Calculated properties

With rev-vdW-DF2, we obtain for Sn2Ge3Si3 [P3m1] a theoretical bandgap of 0.0 eV. With optB88-vdW, we obtain for GeBi2Te4 [R-3m] (-3% biaxial strain in the (0001) plane) a theoretical bandgap of 0.6 eV. In the lab, unstrained GeBi2Te4 (R-3m) shows a band gap of 0.2 eV. With rSCAN, we obtain for ordered Hf0.5Ti0.5GeSi [C2, No. 5] a theoretical bandgap of 0.0 eV. Calculations on Cu4O3 [I41/amd] with DFT-PBE yield a theoretical bandgap of 0.0 eV. As measured, Cu4O3 (paramelaconite, I41/amd) has an optical gap of 1.75 eV (298 K, approximate, sputtered film, direct allowed transition assumed, Tauc plot). With DFT-PBEsol, we obtain for In1 O8 Si2 V1 [I-4m2, No. 119] a theoretical bandgap of 1.1 eV. Calculations on Hg1 La2 Pb1 Si2 [Imm2, No. 44] (-0.75% [100] uniaxial strain) with DFT-PBE yield a theoretical bandgap of 0.0 eV. Calculations on WMo3S3Te5 [Cm] (+2.4% shear strain between [010] and [001]) with rVV10 yield a theoretical bandgap of 0.4 eV. With HSE06@PBE, we obtain for Si2CO6 [C2] (at 8 GPa) a theoretical bandgap of 8.9 eV. With PBEsol+D3, we obtain for Cu2NF [P-4m2] (-2.4% biaxial strain in the (001) plane, other dimensions held) a theoretical bandgap of 0.0 eV. Calculations on ordered Mo0.5W0.5SSe [P3m1, No. 156] with GFN1-xTB (tight binding) (remark: doubtful: it relaxed to a cell whose proportions differ from the given one's by over 8%) yield a theoretical bandgap of 0.3 eV. In the lab, Mo0.5W0.5SSe (alloy, P63/mmc) shows an optical gap of 1.74 eV (nanostructure, UV-Vis absorbance). With DFT-HSE06, we obtain for SiSn [F-43m] a theoretical bandgap of 1.1 eV. Calculations on C3 Nb1 Si2 [I-4m2, No. 119] (-1% [001] uniaxial strain) with DFT-PBEsol yield a theoretical bandgap of 0.0 eV. Calculations on In2NAs [P-4m2] (on the lattice of In2NP) with DFT-r2SCAN yield a theoretical bandgap of 0.0 eV. With DFT-r2SCAN, we obtain for rutile TiO2 [P42/mnm] a theoretical bandgap of 2.2 eV. In experiments on it, the band gap is 3.0 eV (rutile). Calculations on SnWO5 [Pmn21] (at 9 GPa) with PBE0@PBE yield a theoretical bandgap of 3.1 eV. Calculations on KLiAu2S2 [Amm2] (+0.8% biaxial strain in the (001) plane) with GW (G₀W₀@PBE) yield a theoretical bandgap of 2.9 eV. Calculations on a two-dimensional crystal of Fe1 Se4 Ta1 with DFT-PBEsol yield a theoretical bandgap of 0.0 eV. With HSE06@PBE, we obtain for Al1 In1 O3 [C2/m, No. 12] a theoretical bandgap of 3.8 eV. With LAK, we obtain for Mo1 Re1 S2 Se2 [R3m, No. 160] a theoretical bandgap of 0.0 eV. Calculations on a two-dimensional crystal of ordered GeSe0.5Te0.5 (uniaxially strained in-plane by -2%, normal to a shortest lattice vector) with GLLB-SC yield a theoretical bandgap of 1.1 eV. With DFT-PBE, we obtain for Ag1 Zn1 [R-3m, No. 166] a theoretical bandgap of 0.0 eV. As measured, Ag1 Zn1 (phase not stated) has a band gap of 0 eV (metallic, no gap). Calculations on RbGeBr2I [P4/mmm] with DFT-HSE06 yield a theoretical bandgap of 0.8 eV. Calculations on Co4 N1 [Pm-3m, No. 221] with DFT-HSE06 yield a theoretical bandgap of 0.0 eV. With DFT (LDA), we obtain for Y3Ti3Al2C2 [P4mm] (+1.5% biaxial strain in the (100) plane) a theoretical bandgap of 0.0 eV.